How well do first-principles methods describe MnPd2Ga (Fm-3m)?

Formation energy: calculated: DFT-LDA -0.325 eV/atom; rVV10 -0.382 eV/atom; optB86b-vdW -0.416 eV/atom; PET-OMat-S (machine-learned potential) -0.469 eV/atom; r2SCAN+rVV10 -0.612 eV/atom; r²SCAN -0.601 eV/atom; optPBE-vdW -0.413 eV/atom; OFR2 -0.472 eV/atom; r2SCAN-L -0.479 eV/atom; GGA-PBEsol -0.428 eV/atom; HSE -0.77 eV/atom; MACE-MPA-0 (machine-learned potential) -0.491 eV/atom | experiment: -218 kJ/mol, or -0.565 eV/atom (formation enthalpy, L21)
Lattice constant a: calculated: r²SCAN 6.16 Å; GGA-PBEsol 6.104 Å | experiment: 6.18 Å (L2_1); 6.164 Å (130 K, powder X-ray diffraction)